At the r2SCAN+rVV10 level, cubic zinc-blende AlN with 4.17% of the cations substituted by Mg and 4.17% by Si (zero pressure, one Al44Mg2Si2N48 SQS) (remark: not checked against measurements) shows an a-axis length of 4.369 Å.

At the PBEsol level, beta-WB (Cmcm, #63) (unit cell chosen so that c < a < b) shows a unit cell dimension a of 3.153 Å, a length of lattice vector b of 8.445 Å and a unit cell dimension c of 3.084 Å. In experiments on WB (Cmcm), a = 3.19 Å (oC8, on the paper's own axes).

According to PBEsol, polar orthorhombic (Pca21) HfO2 with Y on 6.25% of the cation sites and Ta on 6.25% of the cation sites ((001)-oriented film at 0% biaxial strain, single Hf28Y2Ta2O64 special quasirandom structure) (remark: not checked against measurements) has an a-axis length of 5.235 Å, a unit-cell dimension along the b axis of 5.029 Å and a c-axis length of 5.053 Å.

At the LDA level, wurtzite Zn0.67Mg0.33O with Ga on 12.5% of the cation sites and compensating vacancies on 6.25% of the cation sites (stress-free, one quasi-random Zn23Mg16Ga6O48 cell) (remark: not checked against measurements) shows an a-axis length of 3.217 Å and a c-axis length of 5.040 Å.

At the LDA level, perovskite SrTiO3 with 2 Ba for Sr in 8 formula units (one quasi-random cell, stress-free, space group Cm, pseudocubic axes a ≤ b ≤ c) (remark: not checked against measurements; its symmetry isn't settled) shows a unit-cell dimension a of 3.876 Å, a length of lattice vector b of 3.880 Å, a cell length c of 3.880 Å, a volume per formula unit of 58.36 Å³ and an average bond angle at anions shared by neighboring octahedra of 176.9 °.

According to r2SCAN+rVV10, layered hexagonal (held flat) ZnO with Ca on 50% of the cation sites (stress-free, one quasi-random Zn24Ca24O48 cell) (remark: not checked against measurements) has an a-axis length of 3.673 Å and a c-axis length of 4.654 Å.

According to LDA, rutile TiO2 with 1 Ba_Ti and 2 H_i per 16-f.u. cell (energetically most favorable arrangement found, stress-free (P1), referred to the ideal rutile cell with a ≤ b) (remark: not checked against measurements; the rutile cell is partly reconstructed; the rutile cell can't hold a distortion that may lower it) has a unit-cell dimension a of 4.563 Å, a length of lattice vector b of 4.723 Å, a cell length c of 2.992 Å, a volume per formula unit of 32.20 Å³ and a max. cell-angle deviation from 90° of 2.7 °.

At the r2SCAN+rVV10 level, layered hexagonal phase of Al0.75Sc0.25N with a gallium cation fraction of 8.33%, constrained to stay flat (on a wurtzite-phase (0001) template at +1% epitaxial strain, single quasirandom Al32Sc12Ga4N48 supercell) (remark: not checked against measurements) shows an a-axis length of 3.256 Å and a c-axis length of 4.461 Å.

According to r2SCAN+rVV10, wurtzite AlN with Ca on 8.33% of the cation sites and Ti on 8.33% of the cation sites ((0001) film at 0% biaxial strain, one quasi-random Al40Ca4Ti4N48 cell) (remark: not checked against measurements) has an a-axis length of 3.180 Å and a c-axis length of 5.020 Å.

At the r²SCAN level, Hf0.5Zr0.5O2 (Pca2₁) doped with Ge at 6.25% of the cation sublattice ((001)-oriented film at -1% biaxial strain, single Hf15Zr15Ge2O64 special quasirandom structure) (remark: not checked against measurements) shows an a-axis length of 5.249 Å, a unit-cell dimension along the b axis of 4.978 Å and a c-axis length of 5.094 Å.

At the r²SCAN level, Ir3V (Pm-3m, #221) shows a unit cell dimension a of 3.810 Å. Experiment gives it a = 3.81 Å (diffraction).

At the r2SCAN+rVV10 level, layered hexagonal phase of GaN containing calcium at 25% and silicon at 25% of the cation sites, constrained to stay flat (zero pressure, one Ga24Ca12Si12N48 SQS) (remark: not checked against measurements) shows an a-axis length of 3.395 Å and a c-axis length of 4.842 Å.

According to LDA, Be and Sn co-doped wurtzite AlN (12.5% and 12.5% of cation sites, respectively) (zero pressure, one Al36Be6Sn6N48 SQS) (remark: not checked against measurements) has an a-axis length of 3.107 Å and a c-axis length of 4.973 Å.

According to PBEsol, rutile TiO2 with 1 Sr for Ti and 2 interstitial H in 8 formula units (lowest arrangement found, stress-free, space group Cm, the ideal rutile cell's axes a ≤ b) (remark: not checked against measurements; the rutile cell is partly reconstructed) has a unit-cell dimension a of 4.867 Å, a length of lattice vector b of 5.070 Å, a cell length c of 2.982 Å, a volume per formula unit of 36.23 Å³ and a max. cell-angle deviation from 90° of 10.0 °.

At the r2SCAN+rVV10 level, layered hexagonal phase of AlN with a chromium cation fraction of 33.3%, constrained to stay flat (zero pressure, one Al32Cr16N48 SQS) (remark: not checked against measurements; an electronic state is unsure) shows an a-axis length of 3.350 Å and a c-axis length of 4.124 Å.

At the r²SCAN level, polar orthorhombic (Pca21) HfO2 with Pr on 12.5% of the cation sites and compensating vacancies on 3.12% of the O sites (zero pressure, one Hf28Pr4O62 SQS) (remark: not checked against measurements; the polar phase is strongly distorted) shows an a-axis length of 5.257 Å, a unit-cell dimension along the b axis of 5.105 Å and a c-axis length of 5.162 Å.

According to r²SCAN, wurtzite GaN ((0001) film at -1% biaxial strain) (remark: not checked against measurements) has an a-axis length of 3.152 Å and a c-axis length of 5.210 Å.

At the r2SCAN+rVV10 level, Mg and Ta co-doped wurtzite AlN (16.7% and 8.33% of cation sites, respectively) ((0001)-oriented film at 0% biaxial strain, single Al36Mg8Ta4N48 special quasirandom structure) (remark: not checked against measurements) shows an a-axis length of 3.180 Å and a c-axis length of 5.024 Å.

According to PBEsol, Ca-doped polar orthorhombic (Pca2_1) HfO2 with Ca on 3.12% of cation sites, compensating vacancies on 1.56% and uncompensated vacancies on 1.56% of the O sites (zero pressure, one Hf31CaO62 SQS) (remark: not checked against measurements) has an a-axis length of 5.228 Å, a unit-cell dimension along the b axis of 5.016 Å and a c-axis length of 5.055 Å.

At the r2SCAN+rVV10 level, the 180° domain wall on (10-10) in wurtzite Al0.500Zn0.250Ti0.250N (the zigzag inversion boundary IDB*, one random arrangement of 216 sites) shows an a_single-domain of 3.194 Å and a c (single domain) of 5.042 Å.

At the r²SCAN level, β-ZrSi shows a unit cell dimension a of 3.7687 Å, a length of lattice vector b of 9.945 Å and a unit cell dimension c of 3.7603 Å. In the lab, it shows a = 3.752, b = 9.9, c = 3.749 Å (powder, Debye-Scherrer X-ray diffraction, on the paper's own axes).

At the RPBE level, IrO2 (P42/mnm, #136) (rutile structure) shows a unit cell dimension a of 4.567 Å and a unit cell dimension c of 3.192 Å. Measurements on IrO2 (P42/mnm) find a = 4.49, c = 3.14 Å (rutile).

According to PBEsol, rock salt YS (Fm-3m, #225) has a unit cell dimension a of 5.4598 Å. When it is measured, a = 5.49 Å.

According to PBEsol, layered hexagonal (held flat) GaN with Lu on 8.33% of the cation sites (clamped to the wurtzite phase's (0001) plane at +3% biaxial strain, one quasi-random Ga44Lu4N48 cell) (remark: not checked against measurements) has an a-axis length of 3.322 Å and a c-axis length of 4.783 Å.